InCa2N in Cmcm by isotropic Eliashberg theory in r²SCAN → Tc (isotropic Migdal–Eliashberg) 2.9 K; vs experimental value: superconducting temperature 0.6 K (from the heat capacity's jump, on a polycrystal)
Ti4N5 in I4/m by isotropic Eliashberg theory in r²SCAN → Tc (isotropic Migdal–Eliashberg) 13.4 K
HoCoGe3 in Cmmm by isotropic Eliashberg theory in r²SCAN → Tc (isotropic Migdal–Eliashberg) 2.8 K
ZrIr2Si in Cmcm by isotropic Eliashberg theory in r²SCAN → Tc (isotropic Migdal–Eliashberg) 0.7 K
Ga2Zr2Mg in P4/mbm by isotropic Eliashberg theory in r²SCAN → Tc (isotropic Migdal–Eliashberg) 0.0 K
InZr in P4/mmm by isotropic Eliashberg theory in r²SCAN → Tc (isotropic Migdal–Eliashberg) 0.0 K
Er5As4Se in Immm by isotropic Eliashberg theory in r²SCAN → Tc (isotropic Migdal–Eliashberg) 0.0 K
InRuSc2 in P4/mmm by isotropic Eliashberg theory in r²SCAN → Tc (isotropic Migdal–Eliashberg) 0.0 K
Nb2C in Pbcn, spin-orbit: if heavy by isotropic Eliashberg theory in r²SCAN → Tc (isotropic Migdal–Eliashberg) 0.1 K
Ru3AlSi2 in Pmma by isotropic Eliashberg theory in r²SCAN → Tc (isotropic Migdal–Eliashberg) 0.0 K
AlTi3C4 in Pm-3m by isotropic Eliashberg theory in PBEsol → Tc (isotropic Migdal–Eliashberg) 0.6 K
CuTi3O in Cmcm by isotropic Eliashberg theory in r²SCAN → Tc (isotropic Migdal–Eliashberg) 2.3 K
orthorhombic PdGe by isotropic Eliashberg theory in PBEsol → Tc (isotropic Migdal–Eliashberg) 0.0 K
Ga2Cu2ZrHf in P-6m2 by isotropic Eliashberg theory in PBEsol → Tc (isotropic Migdal–Eliashberg) 0.0 K
Cu3Pm in P6_3/mmc by isotropic Eliashberg theory in r²SCAN → Tc (isotropic Migdal–Eliashberg) 1.6 K
Cu8Ni4Sr in I4/mmm by isotropic Eliashberg theory in r²SCAN → Tc (isotropic Migdal–Eliashberg) 0.0 K